Q: What does PET-OMAD-S (machine-learned potential) give for MoTi in Cmmm, No. 65 (+1.12% shear strain between [100] and [010]) (remark: without LO-TO splitting)?
A: The highest phonon wavenumber at q = 0 (without LO–TO splitting) is 236 cm-1.

Task: estimate the SevenNet-l3i5 (machine-learned potential) result for NbTiSr2O6 in P4/mmm, No. 123.
Answer: bulk modulus K 163 GPa

Q: What does DFT (LDA) give for WSiC2 in Pmn21, No. 31 (+0.75% biaxial strain in the (010) plane)?
A: The D(E) averaged from about 0.2 eV below to about 0.2 eV above E_F is 0.438 states/eV per atom.

Task: estimate the DFT-PBE result for VZn2Ge in P4/mmm (on the lattice of HfZn2Ge).
Answer: net magnetic moment μ 0.45 μB per atom

Q: What does DFT (LDA) give for Pt4AgCuIn2 in P4/mmm?
A: The formation energy per atom is -0.35 eV/atom.

Q: What does DFT-PBE give for Hg3Pd7Ba2O14 in C2/m, No. 12?
A: The D(E) averaged from about 0.4 eV below to about 0.4 eV above E_F is 0.185 states/eV per atom.

Task: estimate the LAK result for WTaSe4 in Pmmn, No. 59 (remark: doubtful).
Answer: D(E) averaged from about 0.4 eV below to about 0.4 eV above E_F 0.396 states/eV per atom

Task: estimate the HSE06@PBE result for ordered Cd0.2Hg0.2Zn0.6Te in Cm, No. 8 (+2% uniaxial strain along [001]).
Answer: calculated VBM–CBM gap 1.38 eV

Task: estimate the DFT (LDA) result for chalcopyrite MgSiN2 in I-42d.
Answer: volume per atom 10.4 A^3/atom

Experimentally, Fe0.5Ni0.5 (alloy, Fm-3m) has an ordered moment of 2.54 μB (single crystal, for Fe, 300 K, disordered, neutron scattering).
Task: estimate the DFT-r2SCAN result for L10 NiFe in P4/mmm.
Answer: D(E) averaged from about 0.2 eV below to about 0.2 eV above E_F 0.619 states/eV per atom, average band velocity magnitude at E_F 5.018 10⁵ m/s, spin polarization around the Fermi energy -53.58 % and largest local magnetic moment (spin contribution) 2.963 μ_B

Q: What does PET-OMat-S (machine-learned potential) give for NiTiGeSi in Pm, No. 6 (remark: without LO-TO splitting)?
A: The highest phonon wavenumber at q = 0 (without LO–TO splitting) is 367 cm-1.

Q: What does PET-OMAD-S (machine-learned potential) give for BaPCl in Cc, No. 9 (-2% biaxial strain in the (001) plane)?
A: The total energy per atom referenced to zero strain is 3.410 meV atom⁻¹ and the average in-plane stress (tensile positive) is -0.921 GPa.

Task: estimate the MACE-MPA-0 (machine-learned potential) result for an atomically thin sheet of SnZrHfSe6.
Answer: formation energy per atom -0.97 eV/atom

Measurements on WSSe (alloy, P63/mmc) find an optical gap of 1.77 eV (1 layer, micro-photoluminescence peak).
Q: What does DFT-r2SCAN give for WSSe in P-6m2?
A: The calculated direct gap E_g,dir is 1.069 eV.

Experiment gives unstrained Ta2O5 (Amm2) a band gap of 4.0 eV (powder, diffuse reflectance).
Q: What does DFT-PBEsol give for Ta2O5 in Cm, No. 8 (+4.5% uniaxial strain along [001], other dimensions held)?
A: The calculated direct gap E_g,dir is 2.878 eV.

Q: What does DFT (LDA) give for MoReSe4 in P-6m2, No. 187 (remark: doubtful: it includes the strain energy of another functional's geometry)?
A: The formation energy per atom is -0.42 eV/atom.

As measured, ZrBaO3 (Pm-3m) has a volume of 14.73 Å³/atom (diffraction).
Q: What does DFT (LDA) give for cubic perovskite ZrBaO3?
A: The volume per atom is 14.3 A^3/atom.

Q: What does PET-OMAD-S (machine-learned potential) give for ZnCu2O4 in I41/a, No. 88 (+1% biaxial strain in the (110) plane)?
A: The volume per atom is 10.2 A^3/atom.

Q: What does DFT (LDA) give for IrNi in Imma, No. 74 (remark: doubtful: it includes the strain energy of another functional's geometry)?
A: The energy relative to the P4/mmm ordering is 24.07 meV atom⁻¹.

Q: What does GFN1-xTB (tight binding) give for alpha-Ga2O3 in R-3c (-1% uniaxial strain along [0001])?
A: The total energy per atom referenced to zero strain is 0.608 meV atom⁻¹ and the longitudinal stress in uniaxial tension (+) or compression (−) is -1.852 GPa.

Q: What does GFN1-xTB (tight binding) give for Ga2AlAs3 in Imm2 (-0.8% biaxial strain in the (001) plane) (remark: without LO-TO splitting)?
A: The highest phonon wavenumber at q = 0 (without LO–TO splitting) is 331 cm-1.

Task: estimate the DFT-PBE result for WTiO4 in Pmn21 (+1.2% shear strain between [010] and [001]) (remark: doubtful: the average over energy may be far from the value at the Fermi level itself, and can even change the other way).
Answer: D(E) averaged from about 0.4 eV below to about 0.4 eV above E_F 0.422 states/eV per atom

Q: What does DFT-PBEsol give for B2 CoAl in Pm-3m (remark: without LO-TO splitting)?
A: The highest phonon wavenumber at q = 0 (without LO–TO splitting) is 341 cm-1.

Q: What does DFT-r2SCAN give for GaAlAsBi in Pmm2, No. 25?
A: The volume per atom is 27.2 A^3/atom.